DFT results

Within SG4, Mg2NaRbAs2 [No. 99] is found to have a volume of 26.4 Å³/atom.

AuIn3O6 [No. 2] was studied in r2SCAN, where its formation energy equals -1.40 eV/atom.

Within LDA, AgCuZr [No. 129] is found to have a volume of 16.3 Å³/atom.

Within r2SCAN, AlInSe3 [No. 161] is found to have a theoretical smallest direct gap of 0.876 eV.

Within LDA, ScKS2 [No. 164] is found to have a formation energy of -2.08 eV/atom.

Within r2SCAN, Al2B3N5 [No. 119] (2 GPa) is found to have a volume of 7.5 Å³/atom.

Within PET-OMat-S (machine-learned potential), Ru3Zn [P-6m2] (remark: without LO-TO splitting) is found to have a highest zone-center phonon frequency of 282 cm-1.

α-LiIO3 was studied in r2SCAN, where its mean lattice thermal conductivity at 300 K equals 2.447 W/(m K), its lattice thermal conductivity across the c axis at 300 K equals 2.385 W/(m K), its lattice thermal conductivity along the c axis at 300 K equals 2.571 W/(m K) and its mean lattice thermal conductivity at 300 K with a single isotope of each element equals 2.452 W/(m K). Experimentally, it has a thermal conductivity of 0.65 W/(m K) (along c, 298 K), a thermal conductivity of 1.27 W/(m K) (in the basal plane, 300 K) and a thermal conductivity of 0.65 W/(m K) (α, single crystal, along c).

CrTaNb [No. 74] was studied in PBEsol, where its formation energy equals 0.07 eV/atom.

monoclinic Y2O3 (uniaxial strain ε = +1.5% along [100]) was studied in PBEsol (remark: without LO-TO splitting), where its highest zone-center phonon frequency equals 599 cm-1. Experimentally, unstrained Y2O3 (Ia-3) has a highest zone-centre phonon of 592 cm⁻¹ (powder, Raman).

Within LDA, Pb2FeLiO6 [No. 146] is found to have a volume of 10.9 Å³/atom.

MnFeAl [P4/nmm] was studied in PBEsol, where its net magnetic moment equals 0.58 μB/atom.

Within HSE06, BaAuZnIn [R3m] is found to have a density of states within about 0.2 eV of the Fermi level of 0.693 states/eV per atom and a mean Fermi velocity of 4.179 10⁵ m/s.

Within HSE06, Zn2AuCaSi [No. 107] (uniaxial strain ε = -1.2% along [100]) is found to have a theoretical band gap of 0.00 eV.

Pt2CuAl3 [P-3m1] was studied in PBEsol, where its density equals 10.67 g/cm³, its mean distance to the nearest neighbour equals 2.578 Å, its lattice constant a equals 4.276 Å, its lattice constant c equals 5.255 Å and its mean distance from the Pt site to its 8 nearest neighbours equals 2.622 Å.

Mg3CdS3Se [No. 160] was studied in HSE06+BSE, where its binding energy of the lowest direct exciton equals 0.403 eV, its energy of the lowest bright exciton equals 2.857 eV and its refractive index at 589 nm with excitons equals 2.345.